Crystal	Space group	Case	Method	Result	measured
tetragonal ordered W$_{0.75}$Mo$_{0.25}$O$_3$	I4mm, #107	-	B3LYP	calculated lowest direct bandgap 1.837 eV	-
K2LiAg3V2O8	P-4	+2% biaxial strain in the (001) plane, other dimensions held	DFT-PBEsol	calculated lowest direct bandgap 1.559 eV	-
ordered In$_{0.75}$Ga$_{0.25}$Te	-	free-standing 2D crystal, -1.5% uniaxial strain along a shortest lattice vector	DFT-r2SCAN	calculated lowest direct bandgap 1.827 eV	-
monoclinic In$_2$Ga$_4$Te$_5$Se	Cm, #8	+3% biaxial strain in the (010) plane, other dimensions held	HSE06+D3	calculated lowest direct bandgap 1.554 eV; energy difference ΔE with respect to the unstrained lattice 6.768 meV atom⁻¹; average in-plane normal stress (+ tensile, − compressive) 1.173 GPa	-
monoclinic AuCl$_3$	P2$_1$/c, #14	+2.25% biaxial strain in the (001) plane	HSE06+D3(BJ)	calculated lowest direct bandgap 2.549 eV; median optical transition energy 6.063 eV	-
monoclinic Al$_2$Se$_3$	C2/c, #15	-	DFT-HSE06	calculated lowest direct bandgap 1.307 eV	Al2Se3 (defect wurtzite, P63mc): band gap = 3.1 eV (300 K)
CaB2F8	P-3m1	-	r2SCAN0	calculated lowest direct bandgap 11.60 eV	-
orthorhombic Mg$_2$BiSbN$_4$	Pmn2$_1$, #31	-	DD-RSH-CAM	calculated lowest direct bandgap 2.527 eV	-
triclinic ordered Zn$_{0.4}$Cd$_{0.6}$Se$_{0.1}$S$_{0.1}$Te$_{0.8}$	P1, #1	+0.5% biaxial strain in the (001) plane	mBJ	calculated lowest direct bandgap 1.860 eV	-
SbTaO4	Cmc21	-	DFT-HSE06	calculated lowest direct bandgap 3.687 eV	SbTaO4 (Pna21): band gap = 3.7 eV (powder, diffuse reflectance)
orthorhombic ordered ZnS$_{0.25}$Se$_{0.5}$Te$_{0.25}$	Pmm2, #25	at 2 GPa	DFT-HSE06	calculated lowest direct bandgap 1.869 eV	-
orthorhombic ordered Rb$_2$MgSn$_{0.5}$Si$_{0.5}$	Amm2, #38	-	GW (G₀W₀@r2SCAN)	calculated lowest direct bandgap 0.845 eV	-
HP-Bi2O3	P31c	-	DFT-PBEsol	calculated lowest direct bandgap 1.505 eV	Bi2O3 (β, tetragonal, P-421c): band gap = 2.58 eV
WMo$_2$S$_6$	-	free-standing 2D crystal, +4.5% biaxial strain in its plane	evGW0@PBEsol	calculated lowest direct bandgap 1.780 eV	-
monoclinic Y$_2$ZnPtO$_6$	C2/m, #12	-	DFT-r2SCAN	calculated lowest direct bandgap 2.233 eV	-
tetragonal Au$_4$ZrS$_4$	I$\bar{4}$2m, #121	-	DFT-HSE06	calculated lowest direct bandgap 0.619 eV	-
orthorhombic C$_2$H$_6$Br$_5$SeTa	Cmc2$_1$, #36	+0.8% biaxial strain in the (100) plane	HSE06+D3(BJ)	calculated lowest direct bandgap 2.940 eV; hole effective mass (harmonic mean over directions) 2.074 mₑ; energy difference ΔE with respect to the unstrained lattice 0.142 meV atom⁻¹; average in-plane normal stress (+ tensile, − compressive) 0.153 GPa	-
CH7Ga3O	P-1	-	r2SCAN0	calculated lowest direct bandgap 4.698 eV	-
tetragonal PbGeSi$_4$N$_8$	I$\bar{4}$, #82	+3% shear strain between [100] and [001]	r2SCANh	calculated lowest direct bandgap 3.318 eV	-
Sr2SnO4	P42/ncm	-	LC-ωPBE	calculated lowest direct bandgap 10.07 eV	Sr2SnO4 (Cmce): optical gap = 4.6 eV (roughly, at an unstated temperature, by optical absorption)
rhombohedral Pb$_4$MgS$_2$Se$_3$	R$\bar{3}$m, #166	-	DFT-HSE06	calculated lowest direct bandgap 0.910 eV; hole effective mass (harmonic mean over directions) 0.161 mₑ; G$_H$ 29.40 GPa; Hill Young's modulus E$_H$ 75.09 GPa; elastic stiffness coefficient c$_{11}$ 89.13 GPa; elastic stiffness coefficient c$_{12}$ 36.47 GPa	-
orthorhombic Ba$_2$HfSTe$_2$Se	Immm, #71	-0.8% biaxial strain in the (010) plane	DFT-HSE06	calculated lowest direct bandgap 0.812 eV; energy difference ΔE with respect to the unstrained lattice 1.771 meV atom⁻¹; average in-plane normal stress (+ tensile, − compressive) -0.863 GPa	-
trigonal Sr$_3$Mg$_2$Ag$_2$P$_4$	P$\bar{3}$m1, #164	-	DFT-HSE06	calculated lowest direct bandgap 1.336 eV	-
orthorhombic ordered Mg$_{0.25}$Hg$_{0.5}$Zn$_{0.25}$Te	Pmm2, #25	-1% uniaxial strain along [001]	rSCAN	calculated lowest direct bandgap 0.818 eV	-